Al4NP2As (space group P-4m2) by PBEsol -> minimum optical phonon frequency ω_min at the Γ point (imaginary modes negative) 81.97 cm-1
1T-SnSe2 (space group P-3m1) by r2SCAN+D3(BJ) -> minimum optical phonon frequency ω_min at the Γ point (imaginary modes negative) 123.0 cm-1, Tr(κL)/3 at 300 K 6.846 W/m·K, κph(300 K) perpendicular to the c axis 9.692 W/m·K, c-axis lattice thermal conductivity at 300 K 1.154 W/m·K, orientation-averaged phonon thermal conductivity at 300 K for isotopically pure material 6.979 W/m·K [experiment: thermal conductivity = 0.9 W/(m K) (single crystal, along c, 300 K, laser flash), thermal conductivity = 6.9 W/(m K) (single crystal, in the basal plane, 300 K, laser flash)]
Y2NBi (space group P4/nmm), ε_biax = +2% in the (110) plane, all other strains zero by PET-OMAD-S (machine-learned potential) -> minimum optical phonon frequency ω_min at the Γ point (imaginary modes negative) 47.57 cm-1
LaNi2Si (space group R-3m) by HSE06 -> minimum optical phonon frequency ω_min at the Γ point (imaginary modes negative) 85.69 cm-1